With PBEsol, we obtain for a sheet of ZrSn2S6 a calculated smallest valence-to-conduction band gap at the same k-point of 1.339 eV.
With rVV10, we obtain for SnPtSe4 in P-3m1, no. 164 a N(E) within ~0.2 eV of EF of 0.195 states/eV per atom.
Calculations on Pb4Zn2SeTe5 in Pm, no. 6 (-2.4% biaxial strain in the (010) plane) with PBE yield a lattice parameter along the a axis of 7.586 Å, a cell length b of 4.521 Å, a c lattice constant of 12.04 Å, a ρ_calc of 6.949 g/cc, an average nearest-neighbor distance of 2.840 Å and a shortest Zn–neighbor distance in the first coordination shell of 2.589 Å.
With LDA, we obtain for Hg2AsBr in R3m an E_f of -0.21 eV atom⁻¹.
Calculations on ordered In0.5Ga0.5As in P3m1, no. 156 (-1.6% biaxial strain in the (0001) plane) with MACE-MPA-0 (machine-learned potential) (remark: without LO-TO splitting) yield a top zone-centre optical mode of 243 cm^-1.
With PBE+D3(BJ), we obtain for In3Se2S in Cm, no. 8 (+2% biaxial strain in the (100) plane) a calculated smallest valence-to-conduction band gap at the same k-point of 0.392 eV.
Calculations on Ru3PtPdNi in Pmm2, no. 25 with rSCAN yield a N(E) within ~0.2 eV of EF of 1.413 states/eV per atom.
With PBEsol, we obtain for PtPd3Ni2Si3 in Amm2, no. 38 (+2% uniaxial strain along [001]) a longest Pt bond length in the first coordination shell of 2.445 Å and a mean ε_trans of -0.746 %.
Calculations on HfNb2TiO8 in Cmm2, no. 35 (+3% biaxial strain in the (010) plane) with PBEsol (remark: doubtful) yield a spin polarisation in the vicinity of the Fermi level of 57.44 %.
Calculations on BiRuFe2O6 in R3 (at 2.5 GPa) with PBEsol (remark: not the ground state) yield a relative volume change of -3.047 %.
Calculations on NbSSe in P-6m2, no. 187 with GFN1-xTB (tight binding) yield a cell volume per atom of 16.6 Å³/atom.
With HSE06@PBE, we obtain for Ga6P5As in P3m1 (+2% biaxial strain in the (0001) plane) a calculated smallest valence-to-conduction band gap at the same k-point of 1.357 eV.
With PBEsol, we obtain for YFe2 in P63/mmc, no. 194 a lattice parameter along the a axis of 5.060 Å, a c lattice constant of 8.217 Å, a ρ_calc of 7.312 g/cc, an average nearest-neighbor distance of 2.654 Å, a shortest Y–neighbor distance in the first coordination shell of 2.959 Å and a longest Y bond length in the first coordination shell of 3.094 Å.
With PBE, we obtain for GeHf2O6 in C2 (+2.4% biaxial strain in the (100) plane) (remark: doubtful) a hole effective mass mh* harmonically averaged over directions of 2.774 m0.
Calculations on cubic strontium stannate in Pm-3m, no. 221 with PBE yield an E_f of -2.18 eV atom⁻¹.
With rev-vdW-DF2, we obtain for WMo3O12 in Pm (-1% biaxial strain in the (001) plane) a cell volume per atom of 12.7 Å³/atom.
With HSE06, we obtain for RbCuTiN2 in P-4m2, no. 115 a calculated smallest valence-to-conduction band gap at the same k-point of 2.253 eV.
With LDA (VWN), we obtain for Hf3S5Se in P3m1, no. 156 a calculated smallest valence-to-conduction band gap at the same k-point of 1.194 eV. Experiment gives Hf3S5Se (alloy, P-3m1) a band gap of 1.73 eV (300 K, optical absorption edge).
With HSE06@PBE, we obtain for CuAu-ordered GaP0.5As0.5 (-1.6% biaxial strain in the (001) plane) a calculated energy band gap of 1.69 eV. As measured, unstrained GaP0.5As0.5 (alloy, F-43m) has a band gap of 2.05 eV.
Calculations on B1 calcium telluride with PBE yield a calculated smallest valence-to-conduction band gap at the same k-point of 2.774 eV.
Calculations on rock-salt germanium selenide (at 1 GPa) with r2SCAN yield a cell volume per atom of 21.8 Å³/atom. In the lab, GeSe (Pnma) at ambient pressure shows a volume of 22.57 Å³/atom (diffraction).
With r2SCAN, we obtain for In2NP in Pmn21, no. 31 a ρ_calc of 5.677 g/cc, an average nearest-neighbor distance of 2.266 Å, a lattice parameter along the a axis of 3.813 Å, a cell length b of 6.771 Å, a c lattice constant of 6.223 Å and a mean bond length between the P site and its 7 nearest neighbours of 3.022 Å.
With PBE, we obtain for Co6GeSi in P4/mmm a net magnetic moment μ of 0.78 μB/atom.
With r2SCAN, we obtain for Cu6CoO4 in P42/nmc, no. 137 a net magnetic moment μ of 0.00 μB/atom.
Calculations on Pb2SSe in P-4m2 with PBE yield a cell volume per atom of 39.6 Å³/atom.
With rev-vdW-DF2, we obtain for TiMo3S4Se4 in Pmm2 a cell volume per atom of 19.3 Å³/atom.
With PET-OMat-S (machine-learned potential), we obtain for Sn2GeSi3N8 in C2, no. 5 (-1.6% biaxial strain in the (001) plane) a cell volume per atom of 11.5 Å³/atom.
With PBEsol, we obtain for CoNiSe2 in P-3m1, no. 164 a N(E) within ~0.2 eV of EF of 0.849 states/eV per atom and a mean Fermi speed of 3.280 10⁵ m/s.
Calculations on a sheet of GeS with r2SCAN yield a calculated smallest valence-to-conduction band gap at the same k-point of 1.574 eV.
With r2SCAN, we obtain for rock-salt cadmium oxide (+1.6% uniaxial strain along [110]) a lowest ω_opt(Γ) (< 0 if imaginary) of 252.0 cm^-1.
With PBEsol, we obtain for a two-dimensional structure of BiSb3Se3Te3 (+3% uniaxial strain in its plane, at right angles to a shortest lattice vector, other dimensions held) (remark: doubtful) a valence band maximum below the vacuum level of 5.55 eV.
Calculations on ordered W0.5Mo0.5Te2 in P-3m1, no. 164 (+1.6% biaxial strain in the (0001) plane) with LDA yield a calculated energy band gap of 0.65 eV.